compound	space group	case	functional	volume [Å³ per atom]	expt.
LaFCl2	R3m	+0.5% uniaxial strain along [1-100]	vdW-DF2	25.3	-
ScSbSTe$_{2}$	Cm, no. 8	-	PET-MAD-S 1.6 (machine-learned potential)	30.2	-
C20H10N4O2	P-1	at 1 GPa	r²SCAN+rVV10	9.3	C20H10N4O2 (P-1) at ambient pressure: volume = 10.30 Å³/atom (296 K, diffraction)
LiMgPtSb	F$\bar{4}$3m, no. 216	-	LAK	17.3	-
H2O4U	Cmce, No. 64	under biaxial strain of +2% in the (100) plane	r²SCAN	11.1	unstrained H2O4U (Pbca): volume = 12.59 Å³/atom (diffraction)
TiCoPtAl	Pmma, no. 51	+1.5% uniaxial strain along [010]	GGA-PBEsol	13.6	-
Fe3Pt2Ni	C2/m	at 3 GPa	EAM (force field)	11.8	-
K$_{3}$Na$_{2}$AuO$_{2}$Te	P$\bar{4}$m2, no. 115	+2% biaxial strain in the (001) plane	r²SCAN	27.6	-
TiAlMo12	P2/m	-	EAM (force field)	15.9	-
Au5FCl4	I4/mmm	-	SevenNet-l3i5+D3(BJ) (machine-learned potential)	25.6	-
ZrNi2Zn3	P6/mmm	-	GGA-PBEsol	13.8	-
HfV$_{2}$C$_{2}$	R$\bar{3}$m, no. 166	-	GGA-PBEsol	11.4	-
Hg$_{6}$S$_{2}$SeTe$_{3}$	Pmmm, no. 47	-	r²SCAN+rVV10	24.7	-
CoGaGe	Pnma, no. 62	-2.25% biaxial strain in the (001) plane	MACE-MPA-0 (machine-learned potential)	14.4	-
Zr3Ni2Si3Ge	Cm	-	r²SCAN+rVV10	15.5	-
La$_{2}$CrCo$_{3}$P$_{4}$	P$\bar{4}$m2, no. 115	-	GGA-PBEsol	14.9	-
SrMg$_{2}$Ti$_{2}$O$_{7}$	P1, no. 1	Cm order with 67% unlike pairs	HSE	11.3	-
Ca2Pt2GaSn3	Cm	at 0.5 GPa	GGA-PBEsol	21.3	-
Hf$_{2}$PtNiSi$_{2}$	R3m, no. 160	-	LAK	17.6	-
TaRu7	Fm-3m	-	r²SCAN	14.1	-
InAl$_{4}$N$_{2}$As$_{3}$	I$\bar{4}$m2, no. 119	-	PET-MAD-S 1.6 (machine-learned potential)	17.8	-
RuWMoO$_{8}$	Cm, no. 8	-	GGA-PBEsol	13.2	-
Ba$_{4}$Co	Pm$\bar{3}$m, no. 221	-	HSE	48.3	-
Y2O2Te	I4/mmm	+2% biaxial strain in the (110) plane	GGA-PBEsol	19.2	-
15R-SiC	R3m, no. 160	-0.8% uniaxial strain along [1-100]	PET-OMAD-S (machine-learned potential)	10.3	unstrained SiC (P3m1): volume = 10.35 Å³/atom (diffraction)
Cu$_{3}$AuZn	C2/c, no. 15	-	GGA-PBEsol	12.9	-
LaAgSeSO8	P3m1	+1.2% biaxial strain in the (0001) plane	r²SCAN	15.9	-
Hf2 Re1 S3 Se3	Cm, #8	-	rVV10	22.3	-
Co$_{2}$GaGe	Fm$\bar{3}$m, no. 225	+2.25% uniaxial strain along [111]	SCAN	11.8	-
WS$_{2}$	P$\bar{6}$m2, no. 187	at 2 GPa	rev-vdW-DF2	17.8	WS2 (R3m) at ambient pressure: volume = 17.74 Å³/atom (diffraction)
Cs$_{4}$BeAsP	R3m, no. 160	-	HSE	42.3	-
NbS$_{2}$	P6$_{3}$/mmc, no. 194	-3% uniaxial strain along [11-20]	r²SCAN+D3(BJ)	18.8	-